[DFT-HSE06] Cs1 Cu1 Te3 Zr1 in Cmcm, no. 63: calculated electronic band gap = 0.26 eV
[DFT-r2SCAN] Mg1 N1 Sb1 Th1 in P63mc, no. 186: heat of formation = -1.15 eV/atom
[DFT-HSE06] O9 Sc4 Sr3 in R3, no. 146: volume per atom = 13.7 Å³ per atom
[DFT-r2SCAN] Al3 O6 V1 in P2, no. 3: net magnetic moment μ = 0.00 Bohr magnetons per atom
[DFT-HSE06] As4 Be1 Si2 Zn1 in C2, no. 5: volume per atom = 20.2 Å³ per atom
[DFT-r2SCAN] Ba3 O7 Sr4 in Immm, no. 71: volume per atom = 19.0 Å³ per atom
[r²SCAN+rVV10] O4 Sb1 Sc1 in Pnc2, no. 30: ΔE vs. competing phases = -78 meV/atom
[DFT-HSE06] Ba2 Cu1 In1 O3 Te1 in P4/nmm, no. 129: calculated smallest direct band-gap energy E_g,dir = 0.74 eV, calculated energy gap including spin-orbit interaction = 0.51 eV, theoretical density = 6.67 g/cm³, ΔE vs. competing phases = -16 meV/atom
[HSE06, as a correction to r²SCAN+rVV10] Bi2ZnV2O9 in Cmc21, (100) surface: HSE06 depth of the valence band maximum below the vacuum level = 8.63 eV, hybrid-functional (HSE06) electron affinity at the most stable facet = 6.71 eV
[DFT-r2SCAN] Be2GaPN4 in Pnma: theoretical density = 4.18 g/cm³, ΔE vs. competing phases = 9 meV/atom, cohesive energy = 5.17 eV/atom
[DFT-HSE06] Cd4 S3 Se1 in R-3m, no. 166: calculated electronic band gap = 0.70 eV
[DFT-r2SCAN] cubic perovskite BaMoO3 in Pm-3m, no. 221, (211) facet: surface formation energy = 1.37 J/m2
[r²SCAN+rVV10] K6Au2HgO2 in Fd-3m: calculated electronic band gap = 0.00 eV
[r²SCAN+U] Sr2MnSi2O7 in P-421m: volume per atom = 14.2 Å³ per atom; vs experimental value: volume = 14.21 Å³/atom (293 K, diffraction)
[DFT-PBEsol] N3 Pd1 W2 in P-6m2, no. 187: theoretical density = 13.11 g/cm³, ΔE vs. competing phases = 61 meV/atom, DOS at the Fermi level = 0.26 per eV per atom
[DFT-r2SCAN] Al1 Fe4 Si3 Th4 in P4mm, no. 99: heat of formation = -0.42 eV/atom